Calculated properties

compound; space group; system; functional; remark; result; experiment
BiO2Rb; No. 15; (001) surface plane, 5.0-Å-thick slab; GGA-PBE; -; "average nearest-neighbour interatomic distance 2.243 Å; slab thickness between the outermost nuclei 2.862 Å; shortest nearest-neighbor distance 2.008 Å"; -
C4GeSi3Sn2; No. 156; (11-20) surface plane, 3.4-Å-thick slab; revPBE; doubtful: it includes the strain energy of another functional's geometry; surface energy σ 0.8 J m⁻²; -
SrCu2Sb2; P4/nmm; (100) surface, 9.0 Å film; PET-OMAD-S (machine-learned potential); -; surface energy σ 0.6 J m⁻²; -
BiFSrTe2; -; neutral V_F in a sheet, 20 atoms per supercell; GGA-PBEsol; doubtful: the moment doesn't fit the electron count, so bands are partly filled on this k-mesh; "net magnetic moment of the simulation cell (spin only) 0.778 μB; largest atomic spin magnetic moment 0.040 μB"; -
Se4Ti3; No. 176; neutral V_Se (6-fold site), 28 atoms per supercell; GFN1-xTB (tight binding); doubtful: it relaxed to a cell whose proportions differ from the given one's by over 8%; near-Fermi-level density of states (DOS, window half-width ≈ 0.4 eV) 2.420 states/eV per atom; -
CoRuSi2; No. 123; -; PET-OMat-S (machine-learned potential); -; frequency of the lowest Γ-point optical mode (negative values denote imaginary frequencies) 120.2 cm⁻¹; -
InGaN2; -; (11-20) film, about 8 Å thick (on the ordered crystal's own axes), with Bi for the outermost In; HSE06@PBE; -; computed lowest direct band-gap energy E_dir 2.438 eV; -
Cd8S7SeTe4Zn4; No. 1; -; Stillinger-Weber (force field); -; cell volume per atom 26 A^3/atom; -
TiVO4; P-421m; neutral V-on-Ti antisite, 24-atom cell, from the pure elements; GGA-PBEsol; -; ΔEf 1.9 eV; -
CdLi4P2; No. 166; (11-20) surface plane, 10.9-Å-thick slab; r2SCAN meta-GGA; -; E_vac − E_CBM 3.3 eV; -
Al3As2InP2; No. 42; -; SevenNet-l3i5 (machine-learned potential); -; "maximum zone-centre vibrational frequency of the computational cell 396.5 cm⁻¹; In2PAs–Al2PAs mixing energy (P-4m2 endmembers as reference) 1.224 meV per atom"; -
Si-XII; -; neutral V_Si (site 2 of 2), (0001) biaxial strain ε = -1%, 32-atom cell, relative to the pure elements; GGA-PBEsol; -; ΔEf 2.3 eV; -
CdHg2MgTe4; No. 25; -; r2SCAN meta-GGA; -; "unit-cell parameter a 4.639 Å; b-axis length 9.271 Å; cell parameter along the c axis 6.510 Å; density 6.216 g/cm^3; average nearest-neighbour interatomic distance 2.819 Å; Hg–neighbour distance averaged over the 4 closest atoms 2.849 Å"; -
As4Ga3In2P; No. 160; (11-20) surface plane, 4.1-Å-thick slab; r2SCAN meta-GGA; -; E_vac − E_CBM 3.6 eV; -
delafossite CuYO2; R-3m; -; GGA-PBEsol; -; "unit-cell parameter a 3.512 Å; cell parameter along the c axis 16.93 Å; density 5.081 g/cm^3; average nearest-neighbour interatomic distance 1.922 Å; shortest nearest-neighbor distance 1.806 Å"; a = 3.53, c = 17.13 Å (3-layer polytype, powder)
GeSiSn; No. 12; -; GGA-PBEsol; -; near-Fermi-level density of states (DOS, window half-width ≈ 0.2 eV) 0.087 states/eV per atom; -